Calculated properties

Task: estimate the PBEsol result for BC₂Sc₂ (space group I4/mmm, no. 139).
Answer: computed energy gap 0.00 eV

Q: What does WC give for Al₂GaN₃ (space group Immm, no. 71)?
A: The computed energy gap is 2.64 eV.
In experiments on Al2GaN3 (alloy, P63mc), the band gap is 4.87 eV (film, optical transmittance and reflectance).

Task: estimate the GW (G0W0@PBEsol) result for zinc-blende BP (space group F4̄3m, no. 216) (+2.4% uniaxial strain along [111], other dimensions held).
Answer: computed energy gap 1.84 eV
As measured, unstrained BP (F-43m) has a band gap of 2.1 eV.

Q: What does PBE0@PBE give for 3C-CSi (space group F4̄3m, no. 216)?
A: The computed energy gap is 2.89 eV.
Experiment gives it a band gap of 2.2 eV (3C, bulk).

Task: estimate the PBEsol result for AgGaRuTi (space group I4̄m2, no. 119) (on the lattice of TiRuAgAl).
Answer: computed energy gap 0.00 eV

Q: What does PBEsol0 give for AuK₂P (space group Cmcm, no. 63) (on the lattice of K2AgP)?
A: The computed energy gap is 1.94 eV.

Task: estimate the GW (G0W0@PBE) result for antifluorite Rb₂S (space group Fm3̄m, no. 225).
Answer: computed energy gap 3.62 eV

Q: What does PBE0@PBE give for Si₇Sn (space group I4̄2m, no. 121)?
A: The computed energy gap is 1.59 eV.

Q: What does PBEsol give for omega-Ti (-1% uniaxial strain along [1-100])?
A: The computed energy gap is 0.00 eV.
As measured, unstrained Ti (P63/mmc) has a band gap of 0 eV (a metal, no gap).

Q: What does LAK give for full-Heusler Ga₂IrLi?
A: The computed energy gap is 0.00 eV.
Measurements on it find a band gap of 0 eV (a metal, no gap).

Q: What does r2SCAN give for hexagonal NNi₃?
A: The computed energy gap is 0.00 eV.

Task: estimate the r2SCAN result for L10 AlTi (1 + 1 superlattice).
Answer: computed energy gap 0.00 eV
In experiments on AlTi (phase not stated), the band gap is 0 eV (metallic, no gap).